Calculated properties

crystal & space group & system & method & remark & result & measured \\
\hline
Hf$_{6}$TeSe$_{3}$ & No. 38 & +0.5% equibiaxial strain in (001) & r²SCAN+rVV10 & - & calculated band-gap energy 0.00 eV & - \\
Au2Al2SeS3 & Pm & - & r²SCAN+D3(BJ) & - & harmonic mean of the directional hole effective masses 0.322 m_e; maximum phonon frequency at Γ (simulation cell) 503.9 1/cm; energy of mixing ΔE$_{mix}$ (reference states: AuAlS$_{2}$ and AuAlSe$_{2}$, both in space group Pccm) 1.283 meV/atom & - \\
In$_{3}$AlN$_{2}$Sb$_{2}$ & No. 6 & - & HSE12s & - & electronic density of states near the Fermi level (within about 0.4 eV) 0.206 states/eV per atom & - \\
Z phase (NbCrN) & - & uniaxially strained by +1% along [001] & MACE-MPA-0 (machine-learned potential) & - & volume 11.4 Å^3/atom & unstrained NbCrN (P4/nmm): volume = 11.36 Å³/atom (diffraction) \\
Y$_{3}$LiCu$_{2}$ & No. 123 & - & PBEsol & - & ρ(300 K) 32.4 micro-ohm cm & - \\
InB$_{3}$P$_{3}$Sb & No. 156 & - & SevenNet-0 (machine-learned potential) & - & B$_{0}$ 84 GPa & - \\
AuAsTe4 & C2/m & at 3 GPa & PET-OMat-S (machine-learned potential) & - & minimum optical phonon frequency ω$_{min}$ at the Γ point (imaginary modes negative) 45.25 1/cm & - \\
InB$_{3}$N$_{4}$ & No. 215 & - & PET-OMat-S (machine-learned potential) & without LO-TO splitting & ω$_{max}$(Γ) 952 1/cm & - \\
SrCO$_{3}$ & No. 160 & uniaxially strained by +1.5% along [0001] & HSE06 & - & calculated band-gap energy 6.22 eV & - \\
Te$_{4}$SbAs$_{3}$I$_{4}$ & No. 8 & - & HSE06+D3(BJ) & - & volume 31.5 Å^3/atom & - \\
InTe & No. 160 & -3% equibiaxial strain in (0001) & LDA & - & volume 33.0 Å^3/atom & unstrained InTe (Fm-3m): volume = 29.22 Å³/atom (diffraction) \\
LaCN2Br & P21/m & on the lattice of LaCN2Cl & HSE06+BSE & doubtful & E$_{B}$ of the lowest-lying direct exciton 0.749 eV; photon energy of the first optically allowed exciton resonance 4.179 eV; n at 589 nm including e–h interaction 2.281 & - \\
TiAs$_{2}$O$_{6}$H$_{2}$ & No. 147 & - & SCAN0 & - & calculated smallest valence-to-conduction band gap at the same k-point 5.612 eV & - \\
CaPbSeO6 & P312 & - & SevenNet-0 (machine-learned potential) & - & VRH shear modulus G 38.36 GPa; modulus of elasticity (Hill average) 100.8 GPa; second-order elastic constant C$_{11}$ 196.1 GPa; second-order elastic constant C$_{12}$ 115.0 GPa; second-order elastic constant C$_{13}$ 43.22 GPa; second-order elastic constant C$_{33}$ 101.1 GPa & - \\
CdTa$_{2}$O$_{6}$ & No. 44 & using the ZnTa$_{2}$O$_{6}$ cell parameters & PBEsol & - & minimum optical phonon frequency ω$_{min}$ at the Γ point (imaginary modes negative) 101.7 1/cm; average ε$_{∞}$ 5.703; long-wavelength index of refraction (isotropic average) 2.388 & - \\
Al4AsSb3 & P3m1 & -1.5% uniaxial strain along [0001] & r2SCAN & - & strain-induced change in total energy 2.342 meV/atom; uniaxial stress (+ tensile, − compressive) -1.793 GPa & - \\
Mg$_{2}$SeTe & No. 156 & -0.5% equibiaxial strain in (0001) & r2SCAN & - & calculated band-gap energy 2.39 eV & - \\
Na$_{2}$GeTeO$_{6}$ & No. 148 & using the Na$_{2}$TiTeO$_{6}$ cell parameters & HSE06 & without LO-TO splitting & ω$_{max}$(Γ) 803 1/cm & - \\
ZrIrNiSi$_{2}$ & No. 119 & - & HISS & - & calculated band-gap energy 0.00 eV & - \\
ScZrV$_{2}$P$_{2}$ & No. 107 & - & r²SCAN+SOC & - & volume 15.3 Å^3/atom & - \\
tetragonal Fe2B & I4/mcm & at 16 GPa & HSE03 & - & minimum optical phonon frequency ω$_{min}$ at the Γ point (imaginary modes negative) -170.3 1/cm & - \\
Ca$_{2}$Rh$_{3}$Ni & No. 166 & uniaxially strained by +2% along [1$\bar{1}$00] & MGGAC & - & calculated band-gap energy 0.00 eV & - \\
Cd$_{2}$SrWO$_{6}$ & No. 12 & - & r2SCAN & - & calculated band-gap energy 2.37 eV & - \\
HfZn2Ge & P4/mmm & - & PBEsol & without LO-TO splitting & ω$_{max}$(Γ) 218 1/cm & - \\